DFT results

DFT (r2SCAN) predicts that Ru₂TaY in Fm3̄m has a ħω_p of 2.62 eV, a r.m.s. Fermi speed of 5.60 ×10⁵ m/s and a ρ·λ of 42.0 ×10⁻¹⁶ Ω m². DFT (r2SCAN) gives Ta₁₄TiHf in Cmmm a Bader volume averaged over Hf sites of 15.6 Å3, a Bader volume averaged over Ti sites of 11.5 Å3 and a Bader volume averaged over Ta sites of 18.9 Å3. DFT (r2SCAN) predicts that SnGa₂Pd₇ in I4/mmm has a modulus of rigidity of 46.0 GPa, a Young's modulus of 125 GPa, a Poisson's ratio of 0.36, a crystal density of 10.3 g/cm³, a bulk modulus of 154 GPa and a universal anisotropy index A^U of 0.23. DFT (r2SCAN) gives MnRu3Al2 in Cmmm an absolute value of eQV_zz/h at the aluminum nucleus of 0.587 MHz and a maximum aluminum nuclear quadrupole resonance (NQR) frequency of 0.164 MHz. DFT (r2SCAN) gives Ga₂SrBa₂O₆ in I4/mmm a modulus of rigidity of 54.1 GPa, a Young's modulus of 140 GPa, a Poisson's ratio of 0.29, a crystal density of 6.14 g/cm³, a bulk modulus of 111 GPa and a universal anisotropy index A^U of 1.6. DFT (r2SCAN) predicts that Ag₅CuSc₆ in Immm has a width of the photon-energy range with hyperbolic dispersion of 0.00 eV and an interband ε2 averaged over 800–2500 nm of 16. r2SCAN+rVV10 gives Cs2SnS4 in C2/m a volume of 33.7 Å^3/atom. DFT (r2SCAN) predicts that CaSnO3 in Imma has a modulus of rigidity of 81.3 GPa, a Young's modulus of 210 GPa, a Poisson's ratio of 0.29, a crystal density of 5.49 g/cm³, a bulk modulus of 167 GPa and a universal anisotropy index A^U of 0.14. Experiment gives CaSnO3 (GdFeO3-type perovskite, Pnma) a bulk modulus of 163 GPa (isothermal, from high-pressure compression). Experiment gives CaSnO3 (Pnma) a shear modulus of 89.3 GPa (powder, ultrasonic interferometry). Experiment gives CaSnO3 (perovskite type, Pnma) a density of 5.572 g/cm³ (X-ray cell volume). DFT (r2SCAN) gives ZnPt₉Sb₂ in P4/mmm a shortest Pt–Pt distance of 2.77 Å, a minimum platinum–antimony bond distance d_min of 2.77 Å and a minimum platinum–zinc bond distance d_min of 2.77 Å. DFT (r2SCAN) gives AcTc2O8I in P-3m1 a ΔHf of -1.93 eV per atom. DFT (r2SCAN) gives PdLa₂O₂ in I4/mmm a calculated Eg^dir of 0.57 eV. r2SCAN shifted to the HSE06 gap predicts that PtCaSr₃O₆ in R3̄c has a photon energy at which the direct absorption coefficient reaches 1 μm⁻¹ of 4.37 eV, a calculated blueshift of the absorption onset from the bandgap of 0.23 eV, a photon energy at which the direct absorption coefficient reaches 10 μm⁻¹ of 4.62 eV, an α_direct at λ = 589 nm of 0.00 per μm and an ideal solar cell efficiency for a 0.5 μm thick absorber with direct absorption only of 0.0 %. r2SCAN+rVV10 predicts that BiBa₃As in Cmmm has a per-atom electron population of the occupied Ba(5p) states of 6.0, an occupied Ba 5p band center relative to the Fermi level of -14.07 eV, a per-atom electron population of the occupied Bi(6s) states of 1.8, an occupied Bi 6s band center relative to the Fermi level of -9.85 eV, a per-atom electron population of the occupied Bi(6p) states of 4.9 and an occupied Bi 6p band center relative to the Fermi level of -1.34 eV. DFT (r2SCAN) gives LaMoBO6 in P21/c a K0 of 102 GPa. hybrid DFT (HSE06) predicts that ZnTiB₂O₆ in P2₁/c has a calculated Eg^dir of 4.42 eV and a calculated Eg (with SOC) of 4.39 eV. r2SCAN+rVV10 gives C₁₀H₁₀N₄ in P2₁2₁2 a DOS effective mass md* of the conduction band of 6.8 mₑ, an effective density of states for electrons at T = 300 K of 4.5e+20 per cm³, a CB1–CB2 separation of 0.00 eV, an effective mass (holes) of 1.9 mₑ, a density of states effective mass of holes of 2.6 mₑ and an effective density of states for holes at T = 300 K of 1e+20 per cm³. hybrid DFT (HSE06) predicts that WLuCa₂O₆ in C2/m has a maximum magnitude of the atomic-sphere moment μ(W) of 0.42 μ_B. DFT (r2SCAN) gives TiNiSi-type LaPtSn in Pnma a Bader volume averaged over La sites of 22.0 Å3, a Bader volume averaged over Pt sites of 27.6 Å3 and a Bader volume averaged over Sn sites of 23.0 Å3. r2SCAN+rVV10 predicts that As₂Se₃ in P1̄ has an average QTAIM charge of As of 0.54 e and an average QTAIM charge of Se of -0.36 e. DFT (r2SCAN) predicts that CdCu₂O₄ in I4₁/amd has a Bader volume averaged over Cu sites of 9.2 Å3, a Bader volume averaged over Cd sites of 16.5 Å3 and a Bader volume averaged over O sites of 12.7 Å3. DFT (r2SCAN) predicts that Rh₂Cm₂O₇ in Fd3̄m has an imaginary part of the interband dielectric function at 0.5 eV of 22, an imaginary part of the interband dielectric function at 0.75 eV of 11, an imaginary part of the interband dielectric function at 1 eV of 5.0, an imaginary part of the interband dielectric function at 1.25 eV of 2.9, an imaginary part of the interband dielectric function at 1.5 eV of 2.1 and an imaginary part of the interband dielectric function at 2 eV of 0.71. r2SCAN+rVV10 gives NaRb₄I₅ in R3̄m a valence-band hole effective mass within the ab plane of 5.8 mₑ and a mh* (∥ c) of 32 mₑ. DFT (r2SCAN) gives BiFe₆Y₁₂ in Im3̄ (remark: metallic, and in good metals electrons carry most of the heat) a B/G ratio of 2.19, a compressional wave velocity of 3.91 km s⁻¹, a vt of 2.08 km s⁻¹, an average elastic wave velocity vm of 2.32 km s⁻¹, a Debye characteristic temperature of 236 K and a theoretical minimum κL of 0.52 W m⁻¹ K⁻¹. DFT (r2SCAN) predicts that BeZnSe₂ in Cm has a second-order elastic constant C11 of 141 GPa, a second-order elastic constant C12 of 31.5 GPa, a second-order elastic constant C13 of 42.8 GPa, a second-order elastic constant C22 of 130 GPa, a second-order elastic constant C23 of 49.0 GPa and a second-order elastic constant C33 of 128 GPa.